First-principles data

Calculations on LiBiSCl₂ (Cmcm) with PBEsol+D3(BJ) yield a calculated energy gap of 2.21 eV.
With PBE, we obtain for CuCdGe₂O₆ (R3) a calculated energy gap of 0.00 eV.
With PBE, we obtain for ScCu₄In₃O₈ (C2/m) (-1.6% equibiaxial strain in (001)) a calculated energy gap of 0.70 eV.
Calculations on lacunar spinel V4GaSe8 (F-43m) with SCAN yield a calculated energy gap of 0.00 eV. As measured, it has a band gap of 0.17 eV (cubic lacunar spinel, single crystal, 300 K, infrared reflectivity).
Calculations on stannite copper cadmium tin selenide (I4̄2m) (-1.6% equibiaxial strain in (001)) with PBE yield a calculated energy gap of 0.00 eV. In experiments on unstrained Cu2CdSnSe4 (I-42m), the band gap is 0.96 eV.
With LDA, we obtain for Nb₃Ir (Pm3̄n) (+2.4% equibiaxial strain in (001)) a calculated energy gap of 0.00 eV. In experiments on unstrained Nb3Ir (A15, Pm-3n), the band gap is 0 eV (a metal, no gap).
With PBE, we obtain for FePtAs (P6̄2m) (-3.6% (0001) biaxial strain, out-of-plane dimension fixed) a calculated energy gap of 0.00 eV.
Calculations on Ag₅NiSn₂ (Pm) (+1.2% equibiaxial strain in (100)) with PBE yield a calculated energy gap of 0.00 eV.
Calculations on ZnTe (P63mc) with WC yield a calculated energy gap of 1.22 eV. When ZnTe (sphalerite, F-43m) is measured, the band gap is 2.25 eV (at Γ).
Calculations on Fe₃O₂F₄ (Pmn2₁) with PBE (remark: not the ground state) yield a calculated energy gap of 0.00 eV.
With HSE06@PBE, we obtain for InGa₂N₃ (Cmc2₁) a calculated energy gap of 2.15 eV.
Calculations on C40 chromium disilicide (pressure: 4.5 GPa) with HSE06 yield a calculated energy gap of 1.24 eV. As measured, CrSi2 (C40 hexagonal, P6222) at ambient pressure has a band gap of 0.35 eV (indirect).
With PBE, we obtain for hcp zinc metal (P6₃/mmc) (pressure: 15 GPa) a calculated energy gap of 0.00 eV. As measured, Zn (P63/mmc) at ambient pressure has a band gap of 0 eV (a metal, no gap).
Calculations on ZnRuP₂ (R3m) (+2.4% (0001) biaxial strain, out-of-plane dimension fixed) with PBE yield a calculated energy gap of 0.00 eV.
With LAK, we obtain for Pb2LaTaO6 (Pmm2) a calculated energy gap of 2.23 eV.
With PBE, we obtain for K₂TaNbO₆ (R3m) (+3% equibiaxial strain in (0001)) a calculated energy gap of 2.55 eV. In the lab, unstrained KTa0.5Nb0.5O3 (alloy) shows a band gap of 3.6 eV.